How well do first-principles methods describe LiGeSe2 (P-1)?

Band gap. In the lab it is 2.08 eV (UV-visible-NIR diffuse reflectance). Calculations give 1.55 eV with r²SCAN and 2.06 eV with HSE06.

Volume. Measurements give 23.17 Å³/atom (296 K, diffraction). Calculations give 23.79 Å³/atom with r²SCAN.